Compound	Space group	System	experimental value	Theory	Remark	Result
As2BaO6	P-31m	at T = 600 K	-	r2SCAN	-	lattice thermal conductivity (a) 6.8 W/(m K); lattice thermal conductivity (b) 6.8 W/(m K); lattice thermal conductivity (c) 2.6 W/(m K)
Li2O6SnTe	Pnn2	-	-	r2SCAN	-	largest longitudinal e 0.55 C/m²; largest longitudinal d 3.5 pC/N; largest shear d 7.6 pC/N; size of hydrostatic d 0.2 pC/N; largest longitudinal g 29.0 mV m/N; largest thickness coupling k2 1.0 %
CuP2YZn	P3m1	-	-	r2SCAN	-	mean on site force constant (Y) 127 N/m; mean on site force constant (Cu) 57 N/m; mean on site force constant (Zn) 91 N/m; mean on site force constant (P) 152 N/m
AsBa2GaSn	P21/m	-	-	r2SCAN with spin–orbit coupling	The undoped crystal's own electrons and holes change the coefficient by 10 μV/K or more up to 10¹⁹ per cm³ at 300 K, up to 10²⁰ at 600 K and up to 10²⁰ at 900 K, and the second set's often at heavier doping and lower temperature too. Those values hang on the gap, and on giving electrons and holes the same relaxation time. r2SCAN usually makes a gap too narrow. HSE06 gives these bands a gap of 0.22 eV	undoped Seebeck coefficient (300 K) 25 μV/K; undoped Seebeck coefficient (600 K) 27 μV/K; undoped Seebeck coefficient (900 K) 17 μV/K
orthorhombic perovskite CoO3Y	-	valence-band holes	-	r2SCAN+U with spin–orbit coupling	The holes are so heavy that they may hop rather than move in bands, which the calculation assumes	Seebeck coefficient at 600 K (doping 1e+18 per cm³) 896 μV/K; Seebeck coefficient at 600 K (doping 1e+19 per cm³) 698 μV/K; Seebeck coefficient at 600 K (doping 1e+20 per cm³) 500 μV/K; Seebeck coefficient at 600 K (doping 1e+21 per cm³) 301 μV/K
MgSe4Tm2	Fd-3m	-	-	r2SCAN+rVV10	-	mean phonon frequency (Tm) 103 cm-1; mean phonon frequency (Mg) 233 cm-1; mean phonon frequency (Se) 143 cm-1
chalcopyrite As2SiZn	-	at T = 300 K	thermal conductivity = 0.14 W/(cm K) (300 K), thermal conductivity = 14 W/(m K) (300 K)	r2SCAN	-	lattice thermal conductivity (a) 23 W/(m K); lattice thermal conductivity (b) 23 W/(m K); lattice thermal conductivity (c) 21 W/(m K)
O7Pr2Zr2 pyrochlore	-	-	-	r2SCAN	-	highest phonon frequency 755 cm-1; mean phonon frequency 317 cm-1; Debye temperature of the mean phonon frequency 609 K; widest phonon gap 93 cm-1; zero point energy 59.0 meV/atom; isochoric specific heat at 298 K 0.382 J/(g K)
EuO6RhSr3	R-3c	-	-	r2SCAN	-	mean phonon frequency (Sr) 142 cm-1; mean phonon frequency (Eu) 148 cm-1; mean phonon frequency (Rh) 247 cm-1; mean phonon frequency (O) 373 cm-1
As2Cl9Cs3	P-3m1	valence-band holes	-	r2SCAN with spin–orbit coupling	-	Seebeck coefficient at 300 K (doping 1e+18 per cm³) 527 μV/K; Seebeck coefficient at 300 K (doping 1e+19 per cm³) 330 μV/K; Seebeck coefficient at 300 K (doping 1e+20 per cm³) 146 μV/K; Seebeck coefficient at 300 K (doping 1e+21 per cm³) 32 μV/K
NbSbSi	P4/nmm	-	-	r2SCAN with spin–orbit coupling	The undoped crystal's own electrons and holes change the coefficient by 10 μV/K or more up to 10²¹ per cm³ at 300 K, up to 10²¹ at 600 K and up to 10²¹ at 900 K, and the second set's often at heavier doping and lower temperature too. Those values, of which some even have their sign reversed, hang on the overlap, and on giving electrons and holes the same relaxation time. HSE06 gives these bands no gap	undoped Seebeck coefficient with scattering by density of states (300 K) -13 μV/K; undoped Seebeck coefficient with scattering by density of states (600 K) -16 μV/K; undoped Seebeck coefficient with scattering by density of states (900 K) -14 μV/K
BaMnO8P2	C2/m	-	-	r2SCAN+U	-	vibrational free energy (50 K) 90 meV/atom; vibrational free energy (100 K) 88 meV/atom; vibrational free energy (200 K) 80 meV/atom; vibrational free energy (298 K) 66 meV/atom; vibrational free energy (600 K) -9 meV/atom; vibrational free energy (1000 K) -160 meV/atom
Ruddlesden-Popper Ba2S4Zr	-	-	-	r2SCAN and r2SCAN+rVV10	-	highest polar longitudinal frequency 439 cm-1
AlF6GaZn	P312	-	-	r2SCAN	-	static dielectric constant 17.0
CaO6Pt3	Cmmm	-	-	HSE06	-	electronic permittivity 7.76; refractive index 2.79; birefringence 0.461; reflectance below the gap 0.223; electronic polarisability 19.6 Å³ per formula unit
Rb2AgPS4	P-1	at 300 K	-	r2SCAN+rVV10	-	lattice thermal conductivity within one 100 nm grain (a) 0.48 W/(m K); lattice thermal conductivity within one 100 nm grain (b) 0.46 W/(m K); lattice thermal conductivity within one 100 nm grain (c) 0.39 W/(m K)